First-principles data

Compound & Symmetry & Case & experimental value & Method & Remark & Result \\
\hline
ordered In0.6Ga0.4As(100) & C2, monoclinic & film thickness 18.7 Å & - & r2SCAN meta-GGA & - & electron affinity (EA) 3.6 eV \\
AlAuS2 & P42/m, tetragonal & - & - & r2SCAN meta-GGA & - & unit-cell parameter a 5.982 Å; cell length c 6.031 Å \\
Zr2NaAsTe2 & R-3m, rhombohedral & Hf-on-Zr substitution, 1 out of 8 & - & HSE06 hybrid DFT & - & ΔE_sub 0.4 eV \\
TlLi2Cl3 & - & (010) surface slab, approximately 8 Å thick, indexed in the ordered unit cell, with In on the outermost Tl sites & - & HSE06 hybrid DFT & - & calculated bandgap 4.1 eV \\
Y5Bi4Se & I4/m & (100) surface, 19.4 Å film & - & HISS & doubtful & mean density of states in a window of roughly ±0.2 eV centred on EF 0.266 states/eV per atom \\
AlGaAu2Y & P4/nmm, tetragonal & neutral vacant Y site, 30-atom host supercell & - & r2SCAN+rVV10+SOC & - & mean density of states in a window of roughly ±0.4 eV centred on EF 0.413 states/eV per atom \\
Hf5Si4 & P41212, tetragonal & Zr-on-Hf substitution (6-fold site), 1 out of 20 & - & HSE06 hybrid DFT & - & mean density of states in a window of roughly ±0.4 eV centred on EF 0.407 states/eV per atom \\
Cu2CoRu & P4/mmm, tetragonal & Ag-on-Ru substitution, 1 out of 9 & - & HSE03 & doubtful & M_tot per cell 30.09 Bohr magnetons \\
RuWV4(100) & Cmmm, orthorhombic & film thickness 8.4 Å & - & optB88-vdW & - & mean density of states in a window of roughly ±0.2 eV centred on EF 0.946 states/eV per atom \\
AlZn2Nb & P4/mmm, tetragonal & neutral vacant Nb site, 32-atom host supercell & - & r2SCAN meta-GGA & - & avg. 1NN radial relaxation around the defect (+ outward, − inward) -0.057 Å; maximum host-atom displacement 0.083 Å \\
Ge2Si7C(11-20) & R3m, rhombohedral & film thickness 3.7 Å & - & DFT (PBEsol) & - & surface energy σ 0.8 J/m2 \\
chromium triiodide & - & Ti-on-Cr substitution in a sheet, 1 out of 8 & - & mBEEF & - & electron affinity (EA) 4.9 eV \\
silver tetracyanoborate & P-43m, cubic & Pt-on-Ag substitution, 1 out of 4 & - & SevenNet-0 (machine-learned potential) & - & ΔE_sub 0.0 eV \\
MnP-type zirconium monotelluride & Pnma, orthorhombic & - & a = 7.391, b = 3.772, c = 6.943 Å (293 K, diffraction, on the paper's own axes) & DFT (PBEsol) & - & unit-cell parameter a 7.332 Å; lattice parameter b 3.734 Å; cell length c 6.936 Å; ρ 7.656 g/cm3; nearest-neighbor distance averaged over all atoms 2.855 Å; average bond length from Te to its 6 closest atoms 2.936 Å \\
Al3RhLa3Ge2 & P-62m, hexagonal & - & - & r2SCAN meta-GGA & - & volume 23 Å³ per atom \\
RhPt2Zn & Cmmm & Fe substituting for Rh, 1 in 8 & - & DFT (PBEsol) & - & mean density of states in a window of roughly ±0.4 eV centred on EF 0.728 states/eV per atom; spin polarization around the Fermi energy -1.60 %; M_tot per cell 2.321 Bohr magnetons; largest on-site spin moment 2.905 Bohr magnetons \\
Rh2Zr2SbAs & P-4m2, tetragonal & - & - & PET-MAD-S 1.6 (machine-learned potential) & - & ΘD (elastic) 331.7 K \\
GaIr2Ca2Si & P4mm, tetragonal & neutral interstitial H, 24-atom cell, μi = μi(pure element) & - & r2SCAN+D3(BJ) & - & E_f -0.5 eV \\
AuTa3 & P4/mmm, tetragonal & - & - & PET-MAD-S 1.6 (machine-learned potential) & - & E_form -0.1 eV/atom \\
lanthanum(III) selenide(001) & P21/m, monoclinic & film thickness 8.4 Å & - & DFT-LDA & - & electron affinity (EA) 3.2 eV \\
Al4Au2YSi & P4/nmm, tetragonal & - & - & DFT-LDA & - & mean density of states in a window of roughly ±0.4 eV centred on EF 0.236 states/eV per atom \\
ordered Sr0.2Ca0.8O & C2/m, monoclinic & P-on-O substitution (next to 4 Ca and 2 Sr), 1 out of 15 & - & HSE06 hybrid DFT & - & unit-cell parameter a 11.62 Å; lattice parameter b 3.485 Å; cell length c 8.651 Å; average distance from the dopant site to its 6 nearest neighbors 2.698 Å; ΔV_atom/V_atom 5.289 % \\
LaZrNi8B2 & P6/mmm & neutral B vacancy, 36-atom cell, from the pure elements & - & r2SCAN meta-GGA & - & E_f 1.1 eV \\
HfPd6Al & P4/mmm & Zn substituting for Pd (next to 4 Hf and 8 Pd), 1 in 24 & - & r2SCAN+rVV10 & - & mean density of states in a window of roughly ±0.4 eV centred on EF 0.189 states/eV per atom \\